MACE-MPA-0 (machine-learned potential) predicts that MgZn₅CdO₇ (Cm, #8) has a bulk modulus of 117 GPa.
MACE-MPA-0 (machine-learned potential) gives Li₂BeSnTe₄ (I4̄, #82) a bulk modulus of 29 GPa.
PBEsol gives Hf₂IrCo₃ (R3̄m, #166) (remark: doubtful: it relaxed to a cell whose proportions differ from the given one's by over 8%) a bulk modulus of 233 GPa.
PBEsol predicts that ordered Mg₀.₅Hg₀.₂₅Zn₀.₂₅S (R3m, #160) has a bulk modulus of 62 GPa.
PET-OMat-S (machine-learned potential) gives Sc3PtGa2Al3 (P-62m) a bulk modulus of 97 GPa.
PBEsol predicts that ordered Mg₀.₂Cd₀.₈S₀.₄Se₀.₆ (R3m, #160) has a bulk modulus of 54 GPa.
PBEsol gives Zr₃C₂N (P3̄m1, #164) a bulk modulus of 246 GPa.
PBEsol gives In3BSbPAs2 (Cm) a bulk modulus of 59 GPa.
PBEsol predicts that GaBN₂ (P4̄m2, #115) has a bulk modulus of 265 GPa.
PBEsol predicts that TiFeCoAl (F-43m) has a bulk modulus of 207 GPa.
PBEsol predicts that Hf₂WRu (P4/mmm, #123) has a bulk modulus of 201 GPa.
PBEsol predicts that NaLiAgP (F4̄3m, #216) has a bulk modulus of 57 GPa.
PBEsol predicts that ordered GeAs₀.₇₅P₀.₂₅ (I4mm, #107) has a bulk modulus of 76 GPa.
PBEsol gives Zr₃Nb₃C₄ (C2, #5) a bulk modulus of 224 GPa.
PBEsol gives Nb2RuAl3 (P63/mmc) a bulk modulus of 178 GPa.
PBEsol predicts that γ-CuBr (F4̄3m, #216) (at 0.5 GPa) has a bulk modulus of 57 GPa. As measured, CuBr (F-43m) has a bulk modulus of 36.6 GPa (powder, high-pressure neutron diffraction).
PET-OMAD-S+D3(BJ) (machine-learned potential) gives HfTa₂O₇ (Pa3̄, #205) a bulk modulus of 45 GPa.
PBEsol predicts that YPt₃P (P4mm, #99) has a bulk modulus of 190 GPa.
SevenNet-0 (machine-learned potential) gives BaMgAs₂ (P6̄m2, #187) a bulk modulus of 39 GPa.
HSE06 gives RhZnCu₄ (F4̄3m, #216) a bulk modulus of 140 GPa.
PBEsol predicts that AgSeO₃ (P2₁/m, #11) has a bulk modulus of 82 GPa.
SevenNet-0 (machine-learned potential) predicts that CdPbAsSb (Cc, #9) has a bulk modulus of 32 GPa.
PET-OMat-S (machine-learned potential) gives La₂Cu₂In (Immm, #71) a bulk modulus of 53 GPa.
PBEsol gives MgLaPd₂Ga (I4̄m2, #119) a bulk modulus of 91 GPa.